Computed values

SevenNet-l3i5 (machine-learned potential) gives CsCl-type RuAl ([001] axis strained uniaxially by -1.2%) an atomic volume of 13.5 Å³/atom. In the lab, unstrained RuAl (Pm-3m) shows a volume of 13.39 Å³/atom (diffraction). CHGNet 0.3.0+D3(BJ) (machine-learned potential) predicts that PbAl2TiO6 (R32) (at 6 GPa) has an atomic volume of 9.9 Å³/atom. DFT-PBE gives MnFePtNi9 (P4mm) (-2.4% biaxial strain in the (110) plane) a magnetization M of 0.96 μB/atom. DFT-PBE predicts that Ga2AlN3 (R3, rhombohedral) ((0001) plane strained biaxially by +2.4%) has a static dielectric constant of 10.7. DFT (LDA) gives Ge2SiN4 (P2_1/m, monoclinic) (+2.4% equibiaxial strain in (001), other strain components zero) an electron effective mass m* of 0.33 m_e. DFT-PBE gives V2HfCN2 (P3m1) a near-Fermi-level density of states (DOS, window half-width ≈ 0.2 eV) of 0.588 states/eV per atom. rev-vdW-DF2 predicts that HfS2 (P6_3mc, hexagonal) has an atomic volume of 22.3 Å³/atom. r2SCAN+rVV10 predicts that Ru3Ni (Cmc2_1, orthorhombic) ([001] axis strained uniaxially by -2%) has a near-Fermi-level density of states (DOS, window half-width ≈ 0.2 eV) of 1.015 states/eV per atom. MACE-MPA-0 (machine-learned potential) gives GeScSbTe4 (I-4m2, tetragonal) ([001] axis strained uniaxially by +0.75%) an atomic volume of 31.2 Å³/atom. DFT-r2SCAN predicts that SrPbTi2O6 (P4/mmm) (remark: doubtful) has a directionally averaged hole effective mass (harmonic mean) of 1.436 m_e. LDA+U gives ZrTi3O8 (C222, orthorhombic) ((010) plane strained biaxially by -1.5%) an atomic volume of 12.0 Å³/atom. EAM (force field) predicts that D022 TaAl3 has an atomic volume of 16.8 Å³/atom. In experiments on it, the volume is 15.75 Å³/atom (293 K, diffraction). DFT-r2SCAN gives Pd (Fd-3m, cubic) a ν_VRH of 0.352, an isotropic aggregate VP of 4.590 km/s, a vt (polycrystal) of 2.191 km/s and a θD from elastic constants of 292.4 K. In experiments on Pd (Fm-3m), the Poisson's ratio is 0.39 (polycrystal, 295 K), the transverse speed of sound is 1.958 km/s (298 K, quasi-isotropic) and the Debye temperature is 273 K (bulk value, not surface). In experiments on Pd (fcc, Fm-3m), the longitudinal speed of sound is 4540 m/s (293 K). rVV10 predicts that Sn3MoSe8 (P-6m2, hexagonal) has a density of 6.027 g cm⁻³, a mean nearest-neighbour (NN) spacing of 2.772 Å, a lattice parameter a of 3.759 Å, a unit-cell edge length c of 24.40 Å and an average Sn-site bond length (6 nearest neighbors) of 2.807 Å. vdW-DF gives LaAgZn (P-6m2, hexagonal) a theoretical E_gap of 0.00 eV. SevenNet-l3i5 (machine-learned potential) predicts that Fe2CoNi3B6 (Amm2) has a ΔHf of -0.29 eV per atom. DFT-r2SCAN predicts that hcp Os ((0001) plane strained biaxially by +0.75%) has an atomic volume of 14.2 Å³/atom. Experimentally, unstrained Os (P63/mmc) has a volume of 13.99 Å³/atom (diffraction). PBE+D3(BJ) predicts that Ca6SnGeO2 (P4/mmm, tetragonal) has a lowest q = 0 optical phonon frequency ν_opt (minus sign if imaginary) of 54.26 cm^-1. vdW-DF-cx gives TiCrN2 (P3m1, trigonal) ([0001] axis strained uniaxially by +1.5%) a theoretical E_gap of 0.00 eV. vdW-DF-cx gives Mo2PSe2 (R-3m, rhombohedral) (using the Mo2PTe2 cell parameters) a near-Fermi-level density of states (DOS, window half-width ≈ 0.2 eV) of 0.876 states/eV per atom, a spin polarization near the Fermi level of 22.43 % and a largest on-site spin moment of 0.161 Bohr magnetons. DFT-PBEsol predicts that bcc Fe has an atomic volume of 11.0 Å³/atom. In the lab, it shows a volume of 11.76 Å³/atom (298 K, diffraction). HSE06@PBE predicts that SnSiO4 (R-3m, rhombohedral) has a theoretical E_gap of 4.73 eV. r2SCAN+rVV10 predicts that GeSn2S3Se3 (Cm, monoclinic) has an atomic volume of 23.6 Å³/atom. vdW-DF2 gives CdHgBe3Se5 (Imm2, orthorhombic) an electron effective mass m* of 0.15 m_e. CHGNet 0.3.0 (machine-learned potential) gives Ge2BiSbTe5 (Cm, monoclinic) an atomic volume of 32.4 Å³/atom. PBE+D3(BJ) gives CdSn5O6 (Pmm2, orthorhombic) ((001) plane strained biaxially by -3%) an atomic volume of 16.3 Å³/atom. PET-OMat-S (machine-learned potential) predicts that BaPI (Cc, monoclinic) ((010) plane strained biaxially by +0.8%) (remark: without LO-TO splitting) has a highest-frequency Γ mode without LO–TO splitting of 173 cm^-1. DFT-PBEsol predicts that CoNiSi4 (C2/m, monoclinic) ([010]–[001] shear strain: +6.75%) has a near-Fermi-level density of states (DOS, window half-width ≈ 0.4 eV) of 0.189 states/eV per atom, a strain energy of 16.23 meV per atom and a shear stress component of 6.032 GPa. DFT-r2SCAN gives MoRu2Ir2Al4 (P3m1, trigonal) an atomic volume of 16.8 Å³/atom. DFT-r2SCAN gives MoHf2C3 (P63mc) (remark: doubtful: it includes the strain energy of another functional's geometry) a ΔHf of -0.25 eV per atom. HSE06@PBE gives seifertite (SiO2) (Pbcn) a theoretical E_gap of 7.31 eV. Experimentally, SiO2 (amorphous, fused silica) has a band gap of 9.0 eV (298 K). DFT-PBE predicts that Al4HfZrC5 (R3m, rhombohedral) has a near-Fermi-level density of states (DOS, window half-width ≈ 0.4 eV) of 0.152 states/eV per atom.